Crystal & Space group & Case & Functional & Atomic volume [Å³/atom] & measured \\
\hline
Ga4P3As & Amm2 & - & optB88-vdW & 22.0 & - \\
chalcopyrite copper indium diselenide & - & biaxially strained by -0.75% in the (001) plane & PET-OMat-S+D3(BJ) (machine-learned potential) & 24.2 & unstrained CuInSe2 (I-42d): volume = 24.26 Å³/atom (diffraction) \\
In4GaP3Sb2 & R3m & biaxially strained by +0.75% in the (0001) plane & GGA-PBEsol & 28.1 & - \\
trinickel aluminide (Ni3Al) & Fm-3m & at a pressure of 12 GPa & GGA-PBEsol & 10.4 & - \\
PbMg3S2Se2 & Cmmm & - & r2SCAN+D3(BJ) & 21.1 & - \\
ZrGeSi2O8 & C2 & - & rigid-ion Morse (force field) & 16.1 & - \\
Ta3SbO10 & Pm & uniaxial strain ∥ [100]: +1.6% & MACE-MPA-0 (machine-learned potential) & 17.3 & - \\
La2ScAlO6 & P4/mmm & at a pressure of 10 GPa & PET-OMAD-S (machine-learned potential) & 11.5 & - \\
SnGe6Pb & Pm & biaxially strained by +1% in the (100) plane & MACE-MPA-0 (machine-learned potential) & 27.2 & - \\
AgAsBr4 & P2/m & at a pressure of 1 GPa & LDA & 25.5 & - \\
InBP2 & P-4m2 & - & GGA-PBEsol & 17.5 & - \\
Ca2TiVO6 & P-1 & - & PBE+U & 11.4 & - \\
InAl2P3 & Cm & - & GGA-PBEsol & 22.0 & - \\
Fe6Co6PtNi & P4mm & - & MACE-MPA-0 (machine-learned potential) & 11.9 & - \\
η-AuSn4 & Ccce & - & PET-MAD-S 1.6 (machine-learned potential) & 25.6 & AuSn4 (Aea2): volume = 24.84 Å³/atom (diffraction) \\
SnGeSb4Te8 & P1 & - & SevenNet-l3i5+D3(BJ) (machine-learned potential) & 31.9 & - \\